Simulation summary

Formula, Symmetry, Case, Functional, Remark, Result, experimental value
ordered Sn0.125Si0.875C, #25, -, HISS+SOC, -, "calculated largest Eg near the Fermi energy 2.250 eV; calculated occupied-unoccupied gap 2.250 eV; Voigt–Reuss–Hill shear modulus 192.5 GPa; VRH Young's modulus 452.1 GPa; νH 0.174; hardness (Vickers, empirical estimate) 29.07 GPa", -
orthorhombic yttrium indium oxide, -, "Ti substitutional on In, sublattice concentration 1/8", DD-PBE0, -, calculated largest Eg near the Fermi energy 2.800 eV; calculated occupied-unoccupied gap 2.370 eV; net μ_spin per cell 1 μB; max. atomic spin moment ms 0.742 μB, "undoped YInO3 (P63cm): band gap = 3.8 eV (powder, diffuse reflectance edge)"
MgH4O2Br2, C2/m, -, AM05, -, calculated largest Eg near the Fermi energy 4.575 eV; calculated occupied-unoccupied gap 4.575 eV, -
n = 2 Ruddlesden–Popper Sr3Ti2O7, -, "Ag substitutional on Ti, 25% Ag substitution", AK13, "doubtful: the moment doesn't fit the electron count, so bands are partly filled on this k-mesh", calculated largest Eg near the Fermi energy 0.511 eV; calculated occupied-unoccupied gap 0.000 eV, "undoped Sr3Ti2O7 (I4/mmm): band gap = 3.44 eV (powder, 295 K, diffuse reflectance)"
Bi1 Nb1 O6 Sr2, #146, "neutral missing O atom (4-fold site), 30-atom supercell", hybrid DFT (HSE06), -, calculated largest Eg near the Fermi energy 1.747 eV; calculated occupied-unoccupied gap 1.658 eV, -
Au1 Ca1 Se1 Te2 Y1, #63, "Co substitutional on Au, sublattice concentration 1/6", hybrid DFT (HSE06), -, calculated largest Eg near the Fermi energy 1.222 eV; calculated occupied-unoccupied gap 1.222 eV; net μ_spin per cell 2 μB; max. atomic spin moment ms 1.923 μB, -
Ac1 Na2 Se4 Y1, #10, "neutral Ac on the Y site, 32-atom supercell", r²SCAN0, -, calculated largest Eg near the Fermi energy 3.867 eV; calculated occupied-unoccupied gap 3.867 eV, -
Ga1 In1 S3, #169, -, hybrid DFT (HSE06), -, calculated largest Eg near the Fermi energy 3.168 eV; calculated occupied-unoccupied gap 3.168 eV, band gap = 2.73 eV (imaging spectroscopic ellipsometry)
KSbP2O8, R-3, "N substituting for O (4-fold site), 1 in 32", DD-RSH-CAM, "doubtful: the run may have ended in a false, metastable or unconverged electronic or spin state", calculated largest Eg near the Fermi energy 4.228 eV; calculated occupied-unoccupied gap 0.000 eV, -
ordered Mg0.25Cd0.75Te, #121, "Ga substitutional on Cd (site 1 of 2), sublattice concentration 1/12", hybrid DFT (HSE06), doubtful, calculated largest Eg near the Fermi energy 1.058 eV; net μ_spin per cell 1 μB, -
F6 K2 Th1, #189, "neutral missing F atom (10-fold site), 27-atom supercell", hybrid DFT (HSE06), -, calculated largest Eg near the Fermi energy 6.493 eV; calculated occupied-unoccupied gap 1.784 eV; net μ_spin per cell 1 μB; max. atomic spin moment ms 0.095 μB, -
Cu1 La1 O3, #40, -, PBEsol+U, -, calculated largest Eg near the Fermi energy 0.903 eV; calculated occupied-unoccupied gap 0.903 eV, -
Bi3 Cs1 Mg4, #123, "Zn substitutional on Mg, sublattice concentration 1/16", DFT (r2SCAN), -, calculated largest Eg near the Fermi energy 0.984 eV; calculated occupied-unoccupied gap 0.984 eV, -
silica, #58, "Ge substitutional on Si, sublattice concentration 1/16", DFT (r2SCAN), -, calculated largest Eg near the Fermi energy 6.095 eV; calculated occupied-unoccupied gap 6.095 eV, "undoped SiO2 (amorphous, fused silica): band gap = 9.0 eV (298 K)"
O15 P1 Sn4 Sr8, #35, -, SCAN0, doubtful, calculated largest Eg near the Fermi energy 1.867 eV, -
O8 Sn7 Zn1, #38, -, HSE06+D3(BJ), -, calculated largest Eg near the Fermi energy 1.204 eV; calculated occupied-unoccupied gap 1.204 eV, -
In8Te3Se4S, Pm, "I substituting for Te (site 1 of 3), 1 in 6", optPBE-vdW, -, calculated largest Eg near the Fermi energy 0.259 eV; calculated occupied-unoccupied gap 0.000 eV, -
HfTiSnS6, R3, "Zr substituting for Hf, 1 in 4", DD-PBE0, -, calculated largest Eg near the Fermi energy 0.949 eV; calculated occupied-unoccupied gap 0.949 eV, -
mullite-type Bi2Al4O9, -, "Ge substitutional on O (site 3 of 4), sublattice concentration 1/18", MS0, -, calculated largest Eg near the Fermi energy 1.213 eV; calculated occupied-unoccupied gap 0.000 eV, -
ordered In0.5Al0.5P0.25As0.75, #115, "neutral P on the In site, 32-atom supercell", r²SCANh, doubtful, calculated largest Eg near the Fermi energy 0.519 eV, -
Ba1 O5 Si1 Zr1, #15, -, r²SCAN+D3(BJ)-ATM, -, calculated largest Eg near the Fermi energy 4.543 eV; calculated occupied-unoccupied gap 4.543 eV, -
MgCdZn6S8, P-42m, "neutral S vacancy (next to 1 Mg and 3 Zn), 32-atom cell", DFT (PBEsol), -, calculated largest Eg near the Fermi energy 1.930 eV; calculated occupied-unoccupied gap 1.930 eV, -
wurtz-stannite Cu2CdSiS4, -, "Zn substitutional on Si, sublattice concentration 1/4", DFT (PBEsol), -, calculated largest Eg near the Fermi energy 1.117 eV; calculated occupied-unoccupied gap 0.000 eV, "undoped Cu2CdSiS4 (orthorhombic, Pmn21): band gap = 2.45 eV"
Al1 C1 N1 Si1, #156, "Bi substitutional on Si, sublattice concentration 1/18", M06-SX, -, calculated largest Eg near the Fermi energy 2.365 eV; calculated occupied-unoccupied gap 1.017 eV; net μ_spin per cell 1 μB; max. atomic spin moment ms 0.198 μB, -